First-principles data

crystal, symmetry, case, theory, remark, result, expt.
21R-silicon carbide, -, "Mn-for-Si substitution (site 1 of 7), dopant: Mn, 3.57%", HSE, "doubtful: the k-mesh, or the interpolation on it, may be too coarse", calculated highest occupied to lowest unoccupied eigenvalue gap 0.000 eV, -
Ca3Sr4, I4/mmm, -, GGA-PBEsol, -, formation energy per atom 0.02 eV per atom, -
AsBe2PSr, I4mm, "neutral Be vacancy, supercell size: 25 atoms, reference: pure elements", PET-OMat-S+D3(BJ) (machine-learned potential), -, formation energy 1.61 eV, -
AgCu2Y6Zn3, I4mm, -, r²SCAN, -, θD from the mean sound velocity 281.1 K, -
ordered MgIn0.8Al0.2, P4/mmm, "(1 0 1) slab, 9.4 Å thick layer", HSE, -, calculated energy gap 0.00 eV, -
As2Ni8Sn, P-1, "(0 0 1) slab, 12.0 Å thick layer", HSE, -, average DOS within approximately ±0.2 eV of the Fermi level 0.442 states/eV per atom, -
CaLaZn, I4mm, "(1 1 0) slab, 5.1 Å thick layer", HSE, -, calculated energy gap 0.00 eV, -
NbS7SeW3, Cm, "two-dimensional (2D) nanosheet, number of layers: 2", r2SCAN+D3(BJ), -, mean nearest-neighbour (NN) spacing 2.418 Å; thickness between the outermost atoms 9.448 Å; mean layer spacing 6.142 Å, -
BaN2Ti, P4/nmm, -, DD-RSH-CAM, -, calculated maximum gap around the Fermi energy 2.075 eV; calculated highest occupied to lowest unoccupied eigenvalue gap 2.075 eV, -
CdPb5Se3Te3, P3m1, "Sb-for-Te substitution (site 3 of 3), substituted fraction x = 1/12", DFT-LDA, doubtful: it includes the strain energy of another functional's geometry, substitution energy 1.17 eV, -
AuCuSn2, P3m1, "Cd-for-Sn substitution (site 1 of 8), substituted fraction x = 1/24", r²SCAN, -, average DOS within approximately ±0.4 eV of the Fermi level 0.329 states/eV per atom, -
Fe7Ni, R-3m, "neutral Fe vacancy (site 2 of 4), Fe-rich limit, 32-atom supercell", GGA-PBEsol, -, formation energy 1.74 eV, -
Ag2BaS3SeV, P1, -, SevenNet-l3i5 (machine-learned potential), -, bulk modulus B 25 GPa, -
AcCsS2, R3m, "(11-20) slab, 8.8 Å thick layer", HISS+SOC, -, valence band maximum below the vacuum level 4.90 eV, -
AgAl4Cu, P3m1, "(11-20) slab, 7.1 Å thick layer", GGA-PBEsol, -, calculated energy gap 0.00 eV, -
C3Si4Sn3, Cm, "neutral C antisite on the Si site (next to 4 Si), supercell size: 30 atoms, reference: pure elements", GGA-PBEsol, -, formation energy 0.10 eV, -
θ-tantalum mononitride, P-6m2, "H-for-N substitution, dopant: H, 25%", r²SCAN, "doubtful: the cells may differ in a second way, such as a distortion that only some of them made, so their differences needn't come from the stated change", mean dopant-site bond length (CN = 6) 2.257 Å, -
CdGe2MgP4, I-4, -, r²SCAN, -, cell length a 5.762 Å; unit-cell parameter c 10.72 Å, -
silicon dioxide (SiO2), R-3, "Ga-for-Si substitution, dopant: Ga, 16.7%", r²SCAN, -, calculated maximum gap around the Fermi energy 5.518 eV; calculated highest occupied to lowest unoccupied eigenvalue gap 0.306 eV, "undoped SiO2 (quartz, P3121): band gap = 9.0 eV (approximate)"
CsKTe, P4/nmm, -, PET-OMat-S (machine-learned potential), -, C44 4.90 GPa; Poisson's ratio from the Hill-averaged bulk and shear moduli 0.301; vL (polycrystal) 2.339 km/s; aggregate shear-wave velocity VS 1.247 km/s; θD from the mean sound velocity 113.4 K, -
Rh2Ti, Pnma, "(0 1 0) slab, 8.2 Å thick layer", HSE12s, doubtful: it includes the strain energy of another functional's geometry, specific surface energy 2.42 J m⁻², -
AgS2Y, P3m1, "(11-20) slab, 8.0 Å thick layer", HSE, -, electron affinity 2.46 eV, -
B8Fe15Pd, Imm2, -, SCAN+rVV10, -, average DOS within approximately ±0.4 eV of the Fermi level 0.456 states/eV per atom; spin polarization around the Fermi energy -42.43 %; largest atomic spin magnetic moment 2.581 μ_B, -
ordered Hg0.6Zn0.4Te, C2, -, Stillinger-Weber (force field), without LO-TO splitting, maximum zone-center phonon frequency (no LO-TO splitting) 262 cm⁻¹, -
AsFe2NSr, Cmcm, "P-for-As substitution, substituted fraction x = 1/6", r²SCAN, -, cell length a 3.882 Å; length of lattice vector b 11.16 Å; unit-cell parameter c 7.152 Å; mean dopant-site bond length (CN = 6) 2.406 Å; relative variation of the volume per atom 9.718 %, -
Fe6Ga2N, P4/mmm, "S-for-N substitution, substituted fraction x = 1/4", GGA-PBEsol, -, substitution energy 2.22 eV, -
PdSe6Zr2, C2/m, "(1 0 0) slab, 9.9 Å thick layer", r²SCAN, -, mean nearest-neighbour (NN) spacing 2.516 Å; extent of the slab's atomic coordinates along the surface normal 10.27 Å; minimum interatomic distance 2.353 Å, -
Bi3CuO6, P2/m, "(1 1 0) slab, 12.6 Å thick layer", HSEsol, -, calculated energy gap 1.43 eV, -
RbKCd2As2, P4mm, "Ba substituting for Rb, 1 in 4", HSE, -, calculated maximum gap around the Fermi energy 0.752 eV; calculated highest occupied to lowest unoccupied eigenvalue gap 0.000 eV, -
La5OSn3, Fmmm, "S-for-O substitution, substituted fraction x = 1/4", SOGGA, -, average DOS within approximately ±0.4 eV of the Fermi level 0.860 states/eV per atom, -
Ti2Sn, Pnma, -, r²SCAN, -, atomic volume 18.3 Å³/atom, Ti2Sn (P63/mmc): volume = 17.81 Å³/atom (diffraction)
LiNbTe2, P6_3/mmc, "Zr-for-Nb substitution, substituted fraction x = 1/8", r²SCAN, -, substitution energy -1.25 eV, -